{"compound": "Zr2NbO6", "space_group": "P-3m1", "method": "SevenNet-0 (machine-learned potential)", "energy of formation [eV/atom]": -3.0}
{"compound": "gallium antimonide", "method": "AM05", "volume [Å³/atom]": 29}
{"compound": "wurtzite beryllium selenide", "system": "+3% biaxial strain in the (0001) plane", "method": "DFT (PBEsol)", "static permittivity": 8}
{"compound": "MnFe4Co2", "space_group": "Fmm2, No. 42", "method": "DFT (LDA)", "density of states within about 0.2 eV of the Fermi level [states/eV per atom]": 1.130, "spin polarisation near the Fermi level [%]": -11.69, "largest spin moment on one atom [μB]": 2.587}
{"compound": "YMo4N5", "space_group": "P4/mmm, No. 123", "method": "DFT (PBE)", "remark": "doubtful: it includes the strain energy of another functional's geometry", "energy of formation [eV/atom]": -0.2}
{"compound": "LiNiO2", "space_group": "C2/m", "system": "+3% biaxial strain in the (100) plane", "method": "MACE-MPA-0 (machine-learned potential)", "energy relative to the unstrained cell [meV/atom]": 11.39, "mean in-plane stress, positive in tension [GPa]": 6.583}
{"compound": "Pt4S3Se4Te", "space_group": "Cm, No. 8", "method": "LAK", "remark": "doubtful: it includes the strain energy of another functional's geometry", "energy of formation [eV/atom]": -0.3}
{"compound": "pyrochlore Pb2Nb2O7", "system": "-1.6% biaxial strain in the (001) plane", "method": "DFT (PBE)", "remark": "doubtful", "hole mass (harmonic mean over directions) [m_e]": 1.677}
{"compound": "ScBi2FeO6", "space_group": "R3, No. 146", "method": "revPBE", "remark": "not the ground state", "largest spin moment on one atom [μB]": 3.961}
{"compound": "ordered Ti0.5Zr0.5O2", "space_group": "Cmmm, No. 65", "experiment": "Ti0.5Zr0.5O2 (alloy, Pbcn): band gap = 3.65 eV (diffuse reflectance at room temperature)", "method": "DFT (PBE)", "computed band gap [eV]": 2.1}
{"compound": "HfTiW2Mo2", "space_group": "Imm2, No. 44", "system": "+1% biaxial strain in the (001) plane", "method": "WC", "volume [Å³/atom]": 18}
{"compound": "cadmium metastannate", "space_group": "R32, No. 155", "system": "+3% biaxial strain in the (11-20) plane, other dimensions held", "method": "DFT (PBE)", "mean distance to the nearest neighbour [Å]": 2.156, "shortest distance from Cd to its first shell of neighbours [Å]": 2.246, "longest distance from Cd to its first shell of neighbours [Å]": 2.262}